r2SCAN+rVV10 gives gray As (space group R-3m) (-2% uniaxial strain along [11-20]) a volume of 21.9 A^3/atom. In the lab, unstrained As (R-3m) shows a volume of 21.52 Å³/atom (299 K, diffraction). DFT (LDA) gives V2GaInO8 (space group C2/m) a volume of 12.1 A^3/atom. DFT (LDA) predicts that Ga3Ru2 (space group I4/mmm) has a volume of 13.4 A^3/atom. r2SCAN+D3(BJ)-ATM gives discandium carbide (space group P-3m1) (+1% (0001) biaxial strain) a volume of 18.1 A^3/atom. DFT-PBEsol gives Ga3AlSbAs3 (space group Pm) a volume of 24.1 A^3/atom. rVV10 predicts that SrGe2Br6 (space group C2/m) has a volume of 32.2 A^3/atom. DFT (LDA) predicts that Ge2SeS (space group Pmc2_1) (remark: doubtful: it relaxed to a cell whose proportions differ from the given one's by over 8%) has a volume of 20.4 A^3/atom. PET-OMAD-S (machine-learned potential) predicts that BiLuLi2Te4 (space group P2/m) has a volume of 27.7 A^3/atom. SevenNet-0 (machine-learned potential) gives cubic perovskite SrFeO3 (space group Pm-3m) a volume of 12.0 A^3/atom. SevenNet-l3i5 (machine-learned potential) predicts that pyrite-type palladium pernitride (space group Pa-3) has a volume of 11.2 A^3/atom. PET-MAD-S 1.6 (machine-learned potential) predicts that KLi2F3 (space group I4/mmm) has a volume of 11.4 A^3/atom. DFT-r2SCAN predicts that rock-salt InN (space group Fm-3m) (+3% uniaxial strain along [110]) has a volume of 12.8 A^3/atom. In experiments on unstrained InN (P63mc), the volume is 15.39 Å³/atom (diffraction). DFT-HSE06 gives Ag2CoSnS4 (space group I-42m) (remark: not the ground state) a volume of 23.0 A^3/atom. DFT-r2SCAN gives BiAgO2 (space group C2/m) a volume of 18.5 A^3/atom. optB88-vdW predicts that KGaGeS4 (space group I-4) has a volume of 25.8 A^3/atom. DFT-HSE06 predicts that AlIn3P4 (space group I-42m) has a volume of 24.2 A^3/atom.